Computed values

| formula | symmetry | case | theory | remark | result | measured |
|---|---|---|---|---|---|---|
| Pb₄Se₄SnTe | Cm | neutral tin on the selenium site (site 4 of 4), 30-atom cell | DFT-r2SCAN | - | calculated HOMO-LUMO gap 0.000 eV | - |
| B2 AgMg | - | - | DFT-PBE | - | volume per atom 18.5 Å³ per atom | volume = 18.00 Å³/atom (diffraction) |
| GeNi₂Si | Pmc2₁ | (010)-oriented surface, 16.8 Å film | DFT-PBEsol | doubtful: it includes the strain energy of another functional's geometry | specific surface energy 2.43 J/m^2 | - |
| InN₂Sc | - | slab model of the (110) surface, about 9 Å thick ({100} on the underlying cubic axes), with Al for the outermost Sc | DFT-PBEsol | - | calculated direct gap E_g,dir 0.816 eV | - |